crystal & symmetry & system & functional & result & expt. \\
\hline
SnPtY2 & Pmn21 & - & a learned potential, on a structure that the potential relaxed and DFT didn't & MLIP-relaxed volume (no DFT relaxation) 24.33 Å3/atom; E_f (MLIP energy and geometry, not DFT-relaxed) -1.056 eV per atom; ML-potential decomposition energy (negative if stable, structure relaxed by the potential and not by DFT) 38 meV atom⁻¹ & - \\
Ti2Ba2O5 & P4/mmm & - & r²SCAN & net magnetization 0.00 μB per atom & - \\
CuBiI4 & Imma & - & HSE06 & volume per atom 46.8 Å3/atom & - \\
CsAu3Se2 & P-3m1 & - & HSEsol & volume per atom 30.7 Å3/atom & volume = 29.64 Å³/atom (diffraction) \\
Ta3ScC4 & Pm-3m & - & r²SCAN & volume per atom 11.3 Å3/atom & - \\
ordered Cs0.75Na0.25Sn & Cmcm & - & GGA-PBE & net magnetization 0.00 μB per atom & - \\
Tc2LaC2 & I4/mmm & non-spin-polarized & r²SCAN & volume per atom 15.5 Å3/atom & - \\
YLa3O6 & P3m1 & - & r²SCAN & ρ_calc 6.36 g/cm3; decomposition energy ΔEd (compound minus competing phases) 38 meV atom⁻¹; cohesive energy of the solid 6.98 eV per atom & - \\
InPt2Na2 & P4/mbm & - & r²SCAN & net magnetization 0.00 μB per atom & - \\
Rb2PbTe2O6 & R-3m & - & r²SCAN & ρ_calc 5.31 g/cm3; decomposition energy ΔEd (compound minus competing phases) 24 meV atom⁻¹; cohesive energy of the solid 3.76 eV per atom & - \\
NbLuPb2O6 & R3 & compare: mixture & GGA-PBEsol & PBEsol equilibrium volume 14.11 Å3/atom; energy of formation ΔEf (GGA-PBEsol) -2.347 eV per atom & - \\
SrRhH7 & C2 & - & r²SCAN & formation enthalpy -0.34 eV per atom & - \\